C3H5AgOS2 (P21/c): theory against experiment

Volume
- calculated, r2SCAN+rVV10: 11.74 Å³/atom
- measured: 12.36 Å³/atom (100 K, diffraction)